Within HSE06, I6 La1 Li3 (space group C2) is found to have a calculated E_gap of 4.06 eV. Within r2SCAN+rVV10, SrI2·H2O (space group Pnma) is found to have a calculated E_gap of 4.21 eV. La2MgTiO6 (space group P21/c) was studied in r2SCANh, where its calculated E_gap equals 4.64 eV. Within an optimally tuned hybrid with spin-orbit coupling, strontium sulfate (SrSO4) (space group I41/a) is found to have a calculated E_gap of 10.18 eV. Ag1 Bi1 Cs2 (space group Cmme) was studied in HSE06, where its calculated E_gap equals 1.40 eV. Within r²SCAN, Co3 Fe3 Si2 (space group P-4m2) is found to have a calculated E_gap of 0.00 eV. cesium silver iron chloride double perovskite was studied in HSE06, where its calculated E_gap equals 2.38 eV. Measurements on Cs2AgFeCl6 (Fm-3m) find a band gap of 1.55 eV. Within DD-r2SCANH with spin-orbit coupling, cesium hexafluorozirconate (Cs2ZrF6) (space group P-3m1) is found to have a calculated E_gap of 12.55 eV. Within HSE06, MgCdPo2 (space group R3m) is found to have a calculated E_gap of 0.88 eV. C6 Na1 Sn1 (space group P-1) was studied in r2SCAN+rVV10, where its calculated E_gap equals 0.00 eV. Ag1 Mg2 (space group Imma) was studied in r²SCAN, where its calculated E_gap equals 0.00 eV. CsHgBr2Cl (space group P4/mbm) was studied in HSE06, where its calculated E_gap equals 0.97 eV. Ba3 Fe2 Ir1 O9 (space group R3m) was studied in r²SCAN, where its calculated E_gap equals 0.00 eV. Within HSE06, Br4 Ca3 Pd1 (space group P-3m1) is found to have a calculated E_gap of 1.02 eV. Cs2VF6 (space group I4/mmm) was studied in HSE06, where its calculated E_gap equals 3.35 eV. Within an optimally tuned hybrid, shortite Na2Ca2(CO3)3 is found to have a calculated E_gap of 8.83 eV. As measured, Na2Ca2(CO3)3 (Amm2) has an optical gap of 6.05 eV (powder, UV cutoff edge in diffuse reflectance). In1 Te3 Tl4 (space group I4/mcm) was studied in HSE06, where its calculated E_gap equals 0.00 eV. Bi1 Hg1 S4 Sc1 (space group C2/m) was studied in r²SCAN, where its calculated E_gap equals 1.87 eV. Within r2SCAN+rVV10, Co1 Ge2 O6 Rb1 (space group P-31m) is found to have a calculated E_gap of 2.62 eV. Within HSE06, tetragonal LLF is found to have a calculated E_gap of 10.07 eV. Experimentally, it has a band gap of 10.4 eV (scheelite, single crystal). Hf2 O6 Ra1 Sr1 (space group Imm2) (start: r²SCAN) was studied in GW (G₀W₀@r2SCAN), where its calculated E_gap equals 6.03 eV. Within r²SCAN, Be1 P2 Rb2 (space group Cmc21) is found to have a calculated E_gap of 1.73 eV. CsLu3F10 (space group P-6m2) was studied in r²SCAN, where its calculated E_gap equals 6.85 eV. Ag1 Bi1 O2 (space group C2/m) was studied in HSE06, where its calculated E_gap equals 2.50 eV.